DFT results

- spinel CdGa2O4: DFT (LDA) theoretical energy band gap 1.84 eV; vs experiment: band gap 3.5 eV (powder, diffuse reflectance)
- Al1 B1 Cu2 Se4 (I-4, tetragonal): PET-OMat-S (machine-learned potential) bulk modulus B 74 GPa
- In4Ga3AlN8 (Cm), neutral N vacancy (site 2 of 8), 32-atom cell: DFT-PBEsol average outward movement of the atoms coordinating the defect site -0.120 angstrom, maximum displacement of a host atom from its unrelaxed position 0.237 angstrom
- CoFe (Cmmm), (100) surface, 8.3 Å film: DFT-PBE theoretical energy band gap 0.00 eV; vs experiment: bulk CoFe (phase not stated): band gap 0 eV (metallic, no gap)